DFT results

DFT-PBEsol run on In2Ga2SbAsBi2 (space group R3m) finished: enthalpy of formation = 0.0 eV/atom
DFT-HSE06 run on ordered Si0.5Ge0.5 (space group C2/c) finished: calculated max. energy gap near E_F = 1.223 eV, calculated HOMO-LUMO gap = 1.223 eV [expt.: Si0.5Ge0.5 (alloy, amorphous): optical gap 1.43 eV (film, hydrogenated a-Si,Ge:H, about 50 at.% Ge, magnetron sputtered, Tauc plot)]
DFT-PBE run on Zr8CN7 (space group P-1), neutral C interstitial, 32-atom cell finished: DOS near E_F (about ±0.4 eV) = 0.308 states/eV per atom
DFT-PBEsol run on CuPtCo (space group P3m1), (11-20) facet, 4.0 Å thick layer finished: magnetic moment = 0.8 Bohr magnetons per atom
DFT-PBE run on ZnSiS3 (space group Cc) (remark: doubtful) finished: direction-averaged hole mass m_h (harmonic mean) = 1.410 m_0
DFT-r2SCAN run on BiInIr (space group F-43m), (1 1 0) facet, 9.1 Å thick layer finished: DOS near E_F (about ±0.2 eV) = 0.500 states/eV per atom
DFT-PBE run on α-CoSO4, O-site H (H_O) (1-fold site), 1/24 substitution finished: cell spin magnetic moment = 17 μB, maximum site-projected spin moment = 2.381 μB
DFT-PBEsol run on Ga2InPSb2 (space group I-4m2) finished: unit-cell edge length a = 4.252 Å, lattice parameter c = 18.16 Å, theoretical density = 5.348 g/cc, mean nearest-neighbour (NN) spacing = 2.566 Å, shortest nearest-neighbor distance = 2.464 Å
DFT-PBE run on BaTiO3 (space group Amm2), V substituting for Ti, 1 in 6 (remark: doubtful: it includes the strain energy of another functional's geometry) finished: ΔE_sub = 2.5 eV
DFT-PBEsol run on SnGeCSi2 (space group Cm) finished: enthalpy of formation = 0.4 eV/atom
DFT-PBEsol run on Rb2CaH4, (001) film, about 15 Å thick finished: unit-cell edge length a = 4.439 Å, thickness d from the bottommost to the topmost atom = 11.87 Å
DFT-PBEsol run on Pb2Mg2SSe3 (space group P1), neutral S vacancy (V_S) (next to 3 Mg and 3 Pb), relative to the pure elements, supercell of 32 atoms finished: ΔE_f = 2.6 eV
DFT-PBE run on NiZnTe2 (space group P-3m1), (10-10) facet, 11.0 Å thick layer finished: DOS near E_F (about ±0.2 eV) = 0.643 states/eV per atom
rev-vdW-DF2 run on ordered GeS0.25Se0.75 (space group Pm), Ge-site B (B_Ge) (site 3 of 4), 1/16 substitution (remark: doubtful) finished: cell spin magnetic moment = 0.390 μB, maximum site-projected spin moment = 0.052 μB
DFT-PBEsol run on defect chalcopyrite Al2ZnSe4 (remark: doubtful: it includes the strain energy of another functional's geometry) finished: enthalpy of formation = -0.8 eV/atom
DFT-PBEsol run on ordered W0.5Mo0.5 (space group Cmmm), (1 0 0) facet, 4.7 Å thick layer finished: work function Φ = 4.2 eV
DFT-PBEsol run on Si2CGe (space group Pmm2), neutral Si vacancy (V_Si) (next to 2 C), 32-atom simulation cell finished: largest atomic shift in the host crystal = 0.650 Å
PET-OMAD-S (machine-learned potential) run on ZrNbN2 (space group P-6m2), neutral Nb vacancy, 36-atom cell, from the pure elements finished: ΔE_f = 3.4 eV
SevenNet-0+D3(BJ) (machine-learned potential) run on Li3N (space group P6/mmm), neutral N vacancy, 32-atom cell, N-rich finished: ΔE_f = 2.6 eV
WC run on MoTiC2 (space group R-3m), (11-20) facet, 4.5 Å thick layer (remark: doubtful: it includes the strain energy of another functional's geometry) finished: E_surf = 3.4 J/m^2
PET-MAD-S 1.6 (machine-learned potential) run on TaHfSe4 (space group P-6m2), I substituting for Se (next to 3 Hf), 1 in 16 (remark: doubtful: it includes the strain energy of another functional's geometry) finished: ΔE_sub = 0.2 eV
rVV10 run on CoCrS2Br2 (space group Pmm2) finished: atomic volume = 21 A^3/atom
DFT-PBEsol run on D024 HfPt3 (space group P63/mmc), Y substituting for Hf (site 1 of 2), 1 in 8 finished: ΔE_sub = 0.3 eV
PBE+D3(BJ) run on GaIn3Se2S2 (space group P3m1), S-site P (P_S) (site 2 of 2), 1/8 substitution finished: unit-cell edge length a = 3.916 Å, lattice parameter c = 15.85 Å, mean distance between the dopant and its 3 nearest neighbours = 2.510 Å, change in cell volume per atom = -0.840 %
DFT (LDA) run on ordered Ga0.25Al0.75N (space group Pm), neutral O interstitial defect (O_i), 32-atom simulation cell finished: calculated max. energy gap near E_F = 3.372 eV, calculated HOMO-LUMO gap = 3.372 eV [expt.: Ga0.25Al0.75N (alloy, P63mc): band gap 5.2 eV (film, doped, 295 K, photoluminescence)]
DFT (LDA) run on TiMo (space group Cmmm), neutral Ti vacancy, 32-atom cell finished: largest atomic shift in the host crystal = 0.118 Å
DFT-PBEsol run on MnRb2S2 (space group Ibam) finished: maximum site-projected spin moment = 4.281 μB
DFT-PBE run on BaSeS (space group Cc), (0 1 0) facet, 9.8 Å thick layer finished: calculated E_gap = 1.3 eV
PBEsol+D3 run on kyanite (Al2SiO5) (space group P-1), Pb substituting for Al (site 3 of 4), 1 in 8 (remark: doubtful: it includes the strain energy of another functional's geometry) finished: ΔE_sub = 8.4 eV
DFT-r2SCAN run on Sn2Au7RbCs3 (space group R3m) finished: atomic volume = 31 A^3/atom
DFT-PBEsol run on paraelectric CsH2PO4 finished: ⟨ε_∞⟩ = 2.452, long-wavelength refractive index n_∞ averaged over polarisation directions = 1.566 [expt.: refractive index 1.524 (at 589 nm, greatest principal value, optical microscopy)]
DFT (LDA) run on WSeTe (space group P63mc), sheet, 2 layers (remark: doubtful) finished: ionization energy = 5.3 eV